First-principles data

crystal, space group, method, result, observed
tetragonal ZnNi2O4, No. 88, r²SCAN+U, ΔE_hull 0.0 meV per atom; ρ 5.95 g/cm³, -
monoclinic Li2ScNpSe4, No. 10, HSE, theoretical Eg (direct) 1.08 eV, -
monoclinic gallium selenide (GaSe), No. 12, r²SCAN with spin–orbit coupling, r2SCAN-calculated gap including spin-orbit effects 1.73 eV, GaSe (P-6m2): band gap = 2.0 eV (300 K)
tetragonal Ca4PdAg, No. 124, r²SCAN, reflectance (λ = 450 nm) 54 %; reflectance (λ = 550 nm) 71 %; reflectance (λ = 633 nm) 76 %; reflectance (λ = 650 nm) 77 %, -
triclinic C20H24Cl4N6Zn2, No. 2, r²SCAN+rVV10, electron band mass 5.70 m_e, -
orthorhombic Co5Al3, No. 65, r²SCAN, perceptual lightness L* 76; redness (a*) 5; CIELAB b* 4; chroma C* 7, -
triclinic Au8In2Bi, No. 2, r²SCAN, Fermi-level density of states g(EF) in the presence of SOC 0.30 per eV per atom, -
EuOsGeSi, P21/m, r²SCAN, atomic volume 19.2 Å^3/atom, -